According to r2SCANh, Ca1 Li1 S4 Ta1 (space group I-4) has a calculated band gap of 2.51 eV.
According to r2SCAN meta-GGA, Na1 O8 Tl3 W2 (space group P-3m1) has a calculated band gap of 3.86 eV.
At the HSEsol level, YInS2 (space group R-3m) shows a calculated band gap of 1.39 eV.
At the DFT (PBE) level, Cs2NaGaSb2 (space group Ibam) shows a calculated band gap of 0.74 eV.
At the r2SCAN+D4 level, RhOBr (space group Pmmn) shows a calculated band gap of 0.14 eV.
According to HSE06 hybrid DFT, O5 Pb3 Ti1 (space group P1) has a calculated band gap of 3.53 eV.
At the HSE06 hybrid DFT level, osmium(III) iodide (space group Pmmn) shows a calculated band gap of 1.08 eV.
At the r2SCAN meta-GGA level, Be11 Co4 Si3 (space group P3m1) shows a calculated band gap of 0.00 eV.
According to r2SCAN+rVV10, Ca3 Sb2 Se6 Th3 (space group R3) has a calculated band gap of 0.67 eV.
According to DFT (PBE), Li4AgI5 (space group I-4) has a calculated band gap of 3.43 eV.
According to r2SCAN+D4, H6 I1 P1 Si1 (space group Cmc2_1) has a calculated band gap of 4.58 eV.
According to HSE06 hybrid DFT, (NH4)2B4O7·H2O (space group C2) has a calculated band gap of 5.30 eV.
At the HSE06+D3 level, PtO2 (space group I41/amd) shows a calculated band gap of 0.53 eV. Experiment gives PtO2 (P-3m1) a band gap of 1.8 eV (nanostructure, quoted from Jin et al.).
According to HSE06 hybrid DFT, Cl2 Cs1 F2 In1 (space group P4/mmm) has a calculated band gap of 5.00 eV.
At the r2SCAN+rVV10 level, Cl6 Cs3 Sc1 (space group Fm-3m) shows a calculated band gap of 4.64 eV.
According to HSE06 hybrid DFT, Al1 Cd1 Cs1 Te3 (space group P222_1) has a calculated band gap of 1.88 eV.
At the HSE06 hybrid DFT level, potassium hexafluoroarsenate(V) (space group P-31c) shows a calculated band gap of 8.47 eV.
According to HSE06 hybrid DFT, CuMnSeI (space group P3m1) has a calculated band gap of 3.22 eV.
At the HSE06 hybrid DFT level, Ag1 Cs2 Sb1 (space group Cmcm) shows a calculated band gap of 1.75 eV.
At the DFT (PBE) level, F5 Fe1 O1 V1 (space group P2_1) shows a calculated band gap of 0.00 eV.
According to HSE06 hybrid DFT, NBT (space group P4mm) has a calculated band gap of 3.84 eV. When NaBiTi2O6 (alloy, R3c) is measured, the band gap is 3.26 eV (diffuse reflectance).
At the HSE06 hybrid DFT level, Cs4BaU3O12 (space group I-4m2) shows a calculated band gap of 3.57 eV.
At the r2SCAN meta-GGA level, As1 Mn2 O1 Rb1 (space group I4mm) shows a calculated band gap of 0.08 eV.
According to r2SCAN meta-GGA, Cd2 In1 Ni3 (space group P6/mmm) has a calculated band gap of 0.00 eV.